DFT results

* Lu2Sn2O7 in C2/m: SevenNet-l3i5 (machine-learned potential) shear modulus (Hill average) 36.19 GPa, Young's modulus (Hill average) 98.08 GPa, Poisson's ratio (Hill average) 0.355, longitudinal speed of sound in a polycrystal 4.908 km/s, transverse speed of sound in a polycrystal 2.326 km/s, elastic Debye temperature 310.6 K
* rhombohedral Cd4SeTe3 in R3m, (10-10) biaxial strain, ε∥ = +3%, ε⊥ = 0: optB88-vdW energy relative to the unstrained cell 15.50 meV/atom, mean in-plane stress, positive in tension 2.199 GPa
* orthorhombic WTa2Ge3 in Cmcm: GGA-PBEsol energy of formation 0.28 eV/atom
* cubic InN, +1% (111) biaxial strain: GGA-PBE lattice constant a 5.062 Å, density 6.598 g/cm³, mean distance to the nearest neighbour 2.185 Å, shortest distance from In to its first shell of neighbours 2.185 Å, longest distance from In to its first shell of neighbours 2.194 Å, strain normal to the (111) plane -0.625 %; vs experiment: unstrained InN (cubic, F-43m): a = 4.98 Å (300 K), density 6.97 g/cm³ (X-ray)
* VSnSe4 in P-3m1: LDA (VWN) net moment 0.18 μB/atom
* orthorhombic Al6CoRh3Ru2 in Pmmm: GGA-PBE volume 13.2 Å³/atom
* monoclinic Zn4CdMgO6 in Cm, -2.4% uniaxial deformation along [010], cell otherwise fixed: SevenNet-l3i5+D3(BJ) (machine-learned potential) energy relative to the unstrained cell 4.108 meV/atom, uniaxial stress, positive in tension -4.344 GPa
* tetragonal CrBe12 in I4/mmm: SevenNet-0 (machine-learned potential) elastic constant C44 52.53 GPa
* rhombohedral NiPt3Zr4Ge4 in R3m: r²SCAN mean electron mass 1.28 m_e
* orthorhombic Mo2W2ScHf in Imm2: WC density of states within about 0.2 eV of the Fermi level 0.717 states/eV per atom
* trigonal Ga2InScO6 in P-3m1: GGA-PBEsol theoretical band gap 2.10 eV
* Mo3Ag in P2/m, -1.5% uniaxial strain along [100]: GGA-PBE density of states within about 0.2 eV of the Fermi level 0.707 states/eV per atom
* monoclinic ZnMnS2 in Cm, +2% (010) biaxial strain: GGA-PBEsol largest spin moment on one atom 4.029 μB, energy relative to the unstrained cell 5.378 meV/atom, mean in-plane stress, positive in tension 2.292 GPa
* ScPb2BiO6 in P4/mmm: PBE0 theoretical smallest direct gap 1.677 eV
* MgSn3O4 in P4mm: optB88-vdW mean electron mass 0.50 m_e
* monoclinic V2W2S5Te3 in Cm, +1.2% (100) biaxial strain: PBE+D3(BJ) volume 19.6 Å³/atom
* Ag5CuSb2 in Pm: LDA theoretical band gap 0.00 eV
* δ′-Ti2N, +1% (001) biaxial strain: PET-OMAD-S (machine-learned potential) volume 12.5 Å³/atom; vs experiment: unstrained Ti2N (I41/amd): volume 12.58 Å³/atom (diffraction)
* hexagonal MoSSe in P63mc, -0.8% [1-100] uniaxial strain: PET-OMat-S+D3(BJ) (machine-learned potential) volume 18.4 Å³/atom
* cuprite Cu2O, +2.4% (001) biaxial strain: GGA-PBEsol volume 12.6 Å³/atom; vs experiment: unstrained Cu2O (Pn-3m): volume 12.97 Å³/atom (diffraction)
* tetragonal InYN2 in P4/mmm: GGA-PBEsol elastic constant C44 105.1 GPa, Poisson's ratio (Hill average) 0.236, longitudinal speed of sound in a polycrystal 6.599 km/s, transverse speed of sound in a polycrystal 3.880 km/s, elastic Debye temperature 534.5 K
* trigonal InCu2ScO4 in P-3m1, +2% (0001) biaxial strain: MACE-MPA-0 (machine-learned potential) lowest optical phonon at the zone centre (negative if imaginary) 36.23 cm⁻¹
* rhombohedral GaAl4N5 in R3m, (0001) biaxial strain, ε∥ = +1.6%, ε⊥ = 0: GGA-PBEsol hole mass (harmonic mean over directions) 0.683 m_e, energy relative to the unstrained cell 8.264 meV/atom, mean in-plane stress, positive in tension 7.681 GPa
* orthorhombic GaSbSeTe2 in Imm2: PET-OMat-S (machine-learned potential) volume 28.1 Å³/atom
* monoclinic Pt4TaS10 in C2/m, -3% (100) biaxial strain: GFN1-xTB (tight binding) density of states within about 0.4 eV of the Fermi level 0.273 states/eV per atom
* Al2AsSb in P3m1, +2% uniaxial strain along [1-100]: LDA mean transverse strain -0.492 %
* hexagonal BiScO3 in P63/mmc: PET-OMat-S+D3(BJ) (machine-learned potential) volume 15.4 Å³/atom; vs experiment: BiScO3 (C2): volume 13.73 Å³/atom (diffraction)
* TaTe2, sheet: BLYP theoretical band gap 0.00 eV
* GeS2, sheet, biaxial in-plane strain ε = +1.6%: SevenNet-l3i5 (machine-learned potential) (remark: without LO-TO splitting) top optical phonon 404 cm-1
* cubic SnReNi2 in Fm-3m: LDA (remark: doubtful; without LO-TO splitting) top optical phonon 205 cm-1
* Ni2Zn3Si in Fd-3m, at 9 GPa: GGA-PBE (remark: doubtful) density of states within about 0.4 eV of the Fermi level 0.297 states/eV per atom
* monoclinic NiPd4PtSi3 in Pm: GGA-PBEsol lattice constant a 6.439 Å, lattice constant b 3.372 Å, lattice constant c 6.440 Å, density 10.35 g/cm³, mean distance to the nearest neighbour 2.417 Å, β of the conventional cell 118.7 °